Simulation summary

monoclinic ordered In0.5Sc0.25Al0.25N in Cm, -2% axial strain in the [100] direction by r2SCAN → hole effective mass (harmonic mean over directions) 1.227 m_0, E(ε) − E(0) 3.247 meV atom⁻¹, uniaxial normal stress (compression negative) -3.593 GPa
Si2N2O in Cmc21, +2% uniaxial strain along [001] by PBEsol → a 8.905 Å, b-axis lattice constant 5.512 Å, cell parameter along the c axis 4.965 Å, density ρ 2.731 g/cm³, mean nearest-neighbor separation 1.673 Å, smallest first-neighbour distance of oxygen 1.632 Å [experiment: Si2N2O (Cmc21): a = 8.872, b = 5.492, c = 4.849 Å (diffraction, on the paper's own axes); unstrained Si2N2O (Cmc21): density 2.8 g/cm³ (theoretical (fully dense) density)]
monoclinic CoPdNi2Si8 in Cm, under biaxial strain of +1.6% in the (010) plane by MACE-MPA-0 (machine-learned potential) → E(ε) − E(0) 4.358 meV atom⁻¹, average in-plane stress (σ_xx + σ_yy)/2 (tensile > 0) 3.076 GPa
hexagonal YH2Cl in P6/mmm by PET-OMAD-S (machine-learned potential) → formation energy -1.14 eV atom⁻¹
orthorhombic PtNiSi2 in Pmn21, under biaxial strain of -1.6% in the (100) plane by PBE → average volume per atom 13.7 Å³/atom
L12 NbRu3 in Pm-3m by PBE → formation energy -0.14 eV atom⁻¹
rhombohedral FeAlO3 in R32, at p = 6 GPa by PBEsol → a 4.843 Å, cell parameter along the c axis 13.18 Å, density ρ 4.869 g/cm³, mean nearest-neighbor separation 1.868 Å, smallest first-neighbour distance of oxygen 1.839 Å, maximum distance from O to its first-shell neighbors 1.982 Å
orthorhombic LiInSe2 (LISe) in Pna21, under biaxial strain of -2% in the (010) plane by PBEsol+D3 → calculated min. direct gap 1.659 eV [experiment: unstrained LiInSe2 (orthorhombic, Pna21): band gap 2.86 eV (direct)]
rhombohedral ZnGeO3 (zinc metagermanate) in R3c, fixed ZnSnO3 cell by PBE (remark: doubtful) → hole effective mass (harmonic mean over directions) 2.209 m_0
monoclinic Ti3SiO8 in C2/m, fixed Sn3SiO8 cell by PBEsol → mean nearest-neighbor separation 1.930 Å, avg. NN distance at the Ti site (6 neighbors) 2.036 Å
orthorhombic In2AlAs2Sb in Imm2, -1.2% axial strain in the [001] direction by LDA (remark: doubtful: the gap is so narrow that the bands may be crossed or inverted) → calculated min. direct gap 0.127 eV
monoclinic ZrPtSe4 in P2/m by PBE+D3(BJ) → average volume per atom 22.1 Å³/atom
RbHgF3 in Pm-3m, +3% biaxial strain in the (001) plane, other dimensions held by HSE06@PBE → calculated min. direct gap 4.561 eV
tetragonal Sr2NbTiO6 in P4/mmm by PBEsol (remark: doubtful: it includes the strain energy of another functional's geometry) → formation energy -3.25 eV atom⁻¹
cubic Cs2AgYCl6 in Fm-3m, under biaxial strain of -2% in the (001) plane by PBEsol → average volume per atom 28.9 Å³/atom
cubic CuAlCr4S8 in F-43m by PBE → calculated E_g 0.00 eV
MnFe4Pd2Ni3 in P4mm by PET-OMat-S (machine-learned potential) → arithmetic mean of the Voigt and Reuss shear moduli 79.34 GPa, polycrystalline Young's modulus (Hill) 206.8 GPa, second-order elastic constant C11 300.1 GPa, second-order elastic constant C12 63.02 GPa, second-order elastic constant C13 149.4 GPa, second-order elastic constant C33 257.4 GPa
tetragonal ordered BaZr0.5Ti0.5O3 in P4/mmm by LDA → density ρ 6.359 g/cm³, mean nearest-neighbor separation 2.152 Å, a 4.064 Å, cell parameter along the c axis 8.059 Å, avg. NN distance at the Ba site (4 neighbors) 2.802 Å
trigonal Hg3S2Se in P3m1 by LDA → average volume per atom 25.8 Å³/atom
NaCl-type tin monotelluride, at p = 0.5 GPa by PBE → calculated E_g 0.00 eV [experiment: SnTe (Fm-3m) at ambient pressure: band gap 0.2 eV]
monoclinic Na2IrO3 (sodium iridate) in C2/m, +2.4% axial strain in the [010] direction by r2SCAN → magnetization M 0.17 μB/atom
trigonal CaZnO2 in P3m1, (0001) plane strained biaxially by +2%, remaining dimensions unchanged by rigid-ion Morse (force field) → E(ε) − E(0) 8.380 meV atom⁻¹, average in-plane stress (σ_xx + σ_yy)/2 (tensile > 0) 5.673 GPa
trigonal TiWS3Se in P3m1 by PBE+D3(BJ) → average volume per atom 18.4 Å³/atom
WNbIr2Co4 in Amm2 by PET-OMat-S (machine-learned potential) → average volume per atom 13.0 Å³/atom
Ba3Al2TiO8 in Cm by MACE-MPA-0 (machine-learned potential) → arithmetic mean of the Voigt and Reuss shear moduli 31.82 GPa, polycrystalline Young's modulus (Hill) 79.17 GPa, ν (Hill average) 0.244, longitudinal sound velocity v_l (polycrystalline) 4.387 km s⁻¹, polycrystalline transverse sound velocity 2.553 km s⁻¹, elastic Debye temperature θ_D 337.5 K
monoclinic BaNi2As2 in C2/m by LDA → average volume per atom 18.7 Å³/atom
mcconnellite (copper(I) chromite), at p = 6 GPa by PET-OMat-S (machine-learned potential) → average volume per atom 11.5 Å³/atom [experiment: CuCrO2 (R-3m) at ambient pressure: volume 10.91 Å³/atom (diffraction)]
monoclinic MoV3Se8 in C2/m by LDA → mean density of states in a window of roughly ±0.4 eV centred on E_F 0.678 states/eV per atom, spin polarisation of the electronic states near the Fermi level 8.52 %, maximum atom-resolved spin moment 1.024 μB
orthorhombic Zn7S3Se2Te2 in Imm2 by SevenNet-l3i5 (machine-learned potential) → average volume per atom 23.7 Å³/atom
monoclinic ordered Sn0.25Ge0.25Si0.5O2 in C2, under biaxial strain of +3% in the (001) plane by PET-MAD-S 1.6 (machine-learned potential) → average volume per atom 16.0 Å³/atom
Nb4W3Mo in Pm, -3% biaxial strain in the (001) plane by PBE → average volume per atom 16.5 Å³/atom
CoWS2Br2, nanosheet by PBE (remark: doubtful) → magnetization M 0.17 μB/atom